When rhombohedral Mo$_{6}$W in R-3 is calculated with EAM (force field), the shear modulus (Hill average) is 129.4 GPa, the Young's modulus (Hill average) is 336.0 GPa, the elastic constant C11 is 444.6 GPa, the elastic constant C12 is 188.7 GPa, the elastic constant C13 is 196.8 GPa and the elastic constant C33 is 439.0 GPa.

When cubic HfPbSrBaO$_{6}$ in F-43m is calculated with WC (remark: doubtful: it includes the strain energy of another functional's geometry), the energy of mixing from Ba2PbHfO6 and Sr2PbHfO6 in the Fm-3m structure is 2.441 meV/atom.

We ran DFT (PBEsol) on a neutral tungsten vacancy in omega-tungsten diboride (supercell of 48 atoms) and found that its density of states within about 0.4 eV of the Fermi level is 0.266 states/eV per atom.

We ran PBE0@PBE on the (11-20) surface of TlBiSeTe in R3m (6.5 Å film) and found that its ionization energy is 5.0 eV.

When L12 PtFe$_{3}$(111) surface (film thickness 6.5 Å) is calculated with DFT (PBE), the work function is 4.8 eV.

We ran PET-OMAD-S (machine-learned potential) on trigonal Sn$_{2}$GeSeTe$_{2}$(11-20) surface in P3m1 (film thickness 4.3 Å) and found that its surface energy is 0.2 J/m2.

When orthorhombic In$_{3}$P$_{2}$As(010) surface in Imm2 (film thickness 12.8 Å) is calculated with DFT (PBE), the ionization energy is 5.0 eV.

When a (0001) film of Ag (about 10 Å thick, with Al for the outermost Ag) is calculated with DFT (r2SCAN), the density of states within about 0.2 eV of the Fermi level is 0.318 states/eV per atom.

When the (11-20) surface of WSiC2 in R3m (9.3 Å film) is calculated with rev-vdW-DF2, the density of states within about 0.2 eV of the Fermi level is 0.395 states/eV per atom.

We ran DFT (PBE) on rhombohedral ordered In$_{0.6}$Al$_{0.4}$As$_{0.8}$Sb$_{0.2}$(11-20) surface in R3m (film thickness 6.5 Å) and found that its ionization energy is 5.0 eV.

We ran rSCAN on zinc incorporated on the silver sublattice (site 1 of 3) in orthorhombic Sn$_{2}$Ag$_{3}$Li$_{3}$ in Pmmm (16.7% Zn-doped) and found that its density of states within about 0.4 eV of the Fermi level is 0.292 states/eV per atom.

We ran DFT (PBE) on HfSnSi2O8 in P1 and found that its density is 3.426 g/cm³, its mean distance to the nearest neighbour is 1.759 Å, its lattice constant a is 5.294 Å, its lattice constant b is 5.315 Å, its lattice constant c is 9.541 Å and its mean distance from Sn to its 4 nearest neighbours is 1.953 Å.

We ran DFT (LDA) on lead incorporated on the tin sublattice (site 1 of 2) in monoclinic Sn$_{2}$CuAg$_{5}$ in Pm (12.5% Pb-doped) and found that its density of states within about 0.4 eV of the Fermi level is 0.264 states/eV per atom.

We ran PET-OMAD-S (machine-learned potential) on rhombohedral YKS$_{2}$(11-20) surface in R-3m (film thickness 10.1 Å) and found that its surface energy is 0.8 J/m2.

We ran DFT (PBEsol) on trigonal ZnCd$_{2}$STe$_{2}$(11-20) surface in P3m1 (film thickness 8.6 Å) and found that its mean distance to the nearest neighbour is 2.539 Å, its distance between the film's outermost nuclei is 7.493 Å and its shortest distance between two atoms is 2.457 Å.

We ran HSE06@PBE on a (110)-oriented film of aluminium arsenide (AlAs) (t ≈ 12 Å, outermost As atoms replaced with Sb) and found that its electron affinity is 4.0 eV.

We ran PET-OMat-S (machine-learned potential) on rock salt indium(II) telluride and found that its volume is 31 Å³/atom. When it is measured, the volume is 29.22 Å³/atom (diffraction).

When a 2D sheet of monoclinic Bi$_{3}$SbS$_{2}$TeSe$_{3}$ in Cm (1 monolayer) is calculated with PBEsol+D3 (remark: doubtful), the ionization energy is 5.8 eV.

We ran hybrid DFT (HSE06) on Al2S3 in Cc and found that its theoretical widest gap near the Fermi level is 3.905 eV and its theoretical gap between filled and empty levels is 3.905 eV. Experiment gives Al2S3 (P61) a band gap of 4.1 eV.

When trigonal ordered Hf$_{0.5}$Zr$_{0.5}$STe in P3m1 is calculated with DFT (PBE), the density of states within about 0.4 eV of the Fermi level is 0.224 states/eV per atom.

We ran PBE0@PBE on a 2D sheet of Ga$_{2}$AlIn$_{3}$Se$_{4}$Te$_{2}$ (remark: doubtful) and found that its electron affinity is 3.3 eV.

We ran DFT (r2SCAN) on tetragonal Lu$_{2}$Si$_{3}$N$_{4}$O$_{3}$(100) surface in P-42$_{1}$m (film thickness 7.6 Å) and found that its ionization energy is 4.6 eV.

When monoclinic zirconium(IV) oxide(001) surface in P2$_{1}$/c (film thickness 10.3 Å) is calculated with DFT (PBE), the theoretical band gap is 3.6 eV. Experiment gives bulk ZrO2 (P21/c) a band gap of 5.5 eV.

We ran DFT (PBEsol) on trigonal CrMoC$_{2}$ in P-3m1 and found that its density of states within about 0.4 eV of the Fermi level is 0.459 states/eV per atom.

We ran PW91 on fluorine incorporated on the oxygen sublattice (next to 1 Sn) in tetragonal SnTiPb$_{2}$O$_{6}$ in I4mm (8.33% F-doped) and found that its net spin moment of the cell is 1 μB and its largest spin moment on one atom is 0.226 μB.

We ran PET-OMat-S (machine-learned potential) on monoclinic NiPdGe$_{2}$ in P2$_{1}$/m and found that its lowest optical phonon at the zone centre (negative if imaginary) is 86.08 cm⁻¹.

When a (110)-oriented film of gallium bismide (GaBi) (t ≈ 13 Å, outermost Bi atoms replaced with P) is calculated with DFT (PBEsol), the work function is 4.8 eV.

When aluminum incorporated on the silicon sublattice (5-fold site) in tetragonal AuSrSi$_{3}$ in I4mm (1 out of 15) is calculated with PET-MAD-S 1.6 (machine-learned potential), the substitution energy is -0.2 eV.

We ran HSEsol on a 2D sheet of monoclinic ordered Sb$_{2}$Se$_{0.5}$Te$_{2.5}$ in C2/m (1 monolayer) and found that its theoretical band gap is 0.9 eV.

We ran DFT (LDA) on a neutral tin vacancy in trigonal SnZnPAs in P3m1 (supercell of 36 atoms) (remark: doubtful: the moment doesn't fit the electron count, so bands are partly filled on this k-mesh) and found that its net spin moment of the cell is 0.993 μB and its largest spin moment on one atom is 0.525 μB.

When the (010) surface of InGaN2 in Pmc21 (17.5 Å film) is calculated with DFT (LDA), the electron affinity is 5.0 eV.

When tetragonal ordered AgI$_{0.5}$Br$_{0.5}$ in P4/nmm is calculated with HSE06@PBE, the theoretical band gap is 1.8 eV.